DFT results

Q: What does HSEsol give for Ag2PbMgSe4 (space group I-4)?
A: The mean atomic volume is 27.3 A^3/atom.

When Sc3InN (Pm-3m) is measured, the volume is 17.60 Å³/atom (diffraction).
Q: What does r2SCAN give for antiperovskite Sc₃InN?
A: The mean atomic volume is 17.7 A^3/atom.

Q: What does HSEsol give for Rb₆BaCa₄Zr₃O₁₄ (space group C2)?
A: The mean atomic volume is 15.7 A^3/atom.

Q: What does r2SCAN+U give for CrTa16Mo7O48 (space group P-1)?
A: The mean atomic volume is 11.9 A^3/atom.

Q: What does r2SCAN give for Al₂GeSe (space group R3̄m)?
A: The mean atomic volume is 24.7 A^3/atom.

Task: estimate the r2SCAN result for NaAgSi2O3Se2 (space group P2).
Answer: mean atomic volume 20.8 A^3/atom

Task: estimate the HSE06 result for Sr₂ScGaSe₅ (space group Cmc2₁).
Answer: mean atomic volume 26.1 A^3/atom

Q: What does r2SCAN+D4 give for GaAlIr2Te8 (space group P2)?
A: The mean atomic volume is 25.6 A^3/atom.

Q: What does HSE06 give for CsDyO₂ (space group P6₃/mmc)?
A: The mean atomic volume is 18.4 A^3/atom.

Task: estimate the r2SCAN+rVV10 result for BiAsS3 (space group P21/c).
Answer: mean atomic volume 24.3 A^3/atom

Task: estimate the r2SCAN result for Na8Au2Te5Cl30 (space group P-1).
Answer: mean atomic volume 28.6 A^3/atom

Task: estimate the r2SCAN+U result for LiMgNiScO₄ (space group P4/mmm).
Answer: mean atomic volume 9.4 A^3/atom

Task: estimate the r2SCAN result for InAlSiS₄ (space group I222).
Answer: mean atomic volume 25.8 A^3/atom

Task: estimate the r2SCAN result for BaTa12S8 (space group C2).
Answer: mean atomic volume 20.5 A^3/atom

Task: estimate the r2SCAN result for ScZr₄N₅ (space group I4/m).
Answer: mean atomic volume 11.9 A^3/atom

Task: estimate the HSE06+D3 result for CsK₄SbTe (space group P4/mmm).
Answer: mean atomic volume 39.3 A^3/atom

Task: estimate the r2SCAN result for Ni₂O₃ (space group R3̄c).
Answer: mean atomic volume 8.9 A^3/atom

Q: What does r2SCAN+rVV10 give for K₂Ca₅S₂ (space group P3̄m1)?
A: The mean atomic volume is 38.0 A^3/atom.

Q: What does r2SCAN give for Zn₉S₈ (space group Imm2)?
A: The mean atomic volume is 19.5 A^3/atom.

Q: What does r2SCAN give for BaPd₃S (space group Pm3̄m)?
A: The mean atomic volume is 21.0 A^3/atom.

Task: estimate the r2SCAN+rVV10 result for BeAl₂SnAs₄ (space group I4̄2m).
Answer: mean atomic volume 22.4 A^3/atom

Q: What does r2SCAN give for Mg₂Ta₂Mo₃Si₂N₁₀ (space group R3m)?
A: The mean atomic volume is 10.3 A^3/atom.

Task: estimate the r2SCAN+rVV10 result for Sb₇Te (space group P3m1).
Answer: mean atomic volume 33.2 A^3/atom

Q: What does r2SCAN give for La₂MgGe₂ (space group P4/mbm)?
A: The mean atomic volume is 26.1 A^3/atom.